DFT results

Measurements on undoped ZrO2 (P21/c) find a band gap of 5.5 eV. Calculations on Hf substituting for Zr in monoclinic ZrO2 (P21/c) (1 in 8) with HSE06@PBE yield a calculated largest Eg near the Fermi energy of 5.583 eV and a calculated energy gap between occupied and unoccupied states of 5.583 eV. With DFT-PBEsol, we obtain for the (0 1 0) facet of β-AlLi₅O₄ (9.6 Å slab) an ionization energy of 4.90 eV.